PtHf₃S₄Te₄ (space group P2/m), 2D sheet, N = 2 layers
functional: r2SCAN+D3(BJ)-ATM
energy of cleavage: 0.24 J m-2

Ru₃Ta₂Si₂ (space group R3m), Vac_Si× defect (11-fold site), 28-atom supercell, elemental reference states
functional: LDA
ΔE_f: 5.11 eV

NbCs₂SeCl₅(100) slab (space group I4mm), film thickness 14.6 Å
functional: PBEsol
VBM depth below vacuum: 6.23 eV

Al₇In₆(101̄1) slab (space group R3̄m), film thickness 9.5 Å
functional: HISS
remark: doubtful: it includes the strain energy of another functional's geometry
surface energy per unit area: 0.61 J m-2

CdMgSSe (space group Cm), Se_S× defect (next to 2 Cd and 2 Mg), 36-atom supercell, elemental reference states
functional: LAK
remark: doubtful: it includes the strain energy of another functional's geometry
ΔE_f: 0.45 eV

Pd8SbTe2, (100) film, about 7 Å thick (on the ordered crystal's own axes), with Se for the outermost Te
functional: HSE06
calculated E_gap: 0.00 eV

InCuAuHf (space group F4̄3m)
functional: r2SCAN
calculated E_gap: 0.00 eV

Sn₂Pd₅ (space group C2/c), In_Sn defect, 1 out of 8
functional: rev-vdW-DF2
remark: doubtful: it includes the strain energy of another functional's geometry
substitutional energy: -0.22 eV

AlZr₂Sc (space group P4/mmm)
functional: vdW-DF3-opt2
mean density of states in a window of roughly ±0.4 eV centred on E_F: 0.988 states/eV per atom

In₃Pt₂La₃ (space group P6̄2m)
functional: rMS-RPBEl
mean density of states in a window of roughly ±0.4 eV centred on E_F: 0.622 states/eV per atom

Cu₄Ca₂SiGe (space group P3̄m1), Li_Cu defect (next to 3 Cu and 3 Si), 1 out of 16
functional: r2SCAN+SOC
remark: doubtful: it includes the strain energy of another functional's geometry
substitutional energy: 0.06 eV

tribarium silicate (space group I4/mcm)
functional: HSE06
a-axis length: 7.302 angstrom
c-axis lattice parameter: 11.25 angstrom
experimental value: a = 7.302, c = 11.218 Å (diffraction)

Zn₅CuAg₄(110) slab (space group P4/mmm), film thickness 4.2 Å
functional: r2SCAN+SOC
work function φ: 4.41 eV

Sn₃Ta₂Se₁₀ (space group P3̄m1), Liᵢ× defect, supercell of 45 atoms
functional: r2SCAN+D3(BJ)
mean density of states in a window of roughly ±0.4 eV centred on E_F: 0.340 states/eV per atom

Pt₂LaMgCa (space group F222)
functional: r2SCAN
mean density of states in a window of roughly ±0.4 eV centred on E_F: 0.523 states/eV per atom
energy of mixing ΔE_mix (reference states: Mg₂LaPt₂ and Ca₂LaPt₂, both in space group I4/mmm): 12.85 meV/atom

Ni₂Zr₂P₃ (space group P1̄), Fe_Ni defect (site 1 of 2), 1 out of 8
functional: r2SCAN
substitutional energy: 0.84 eV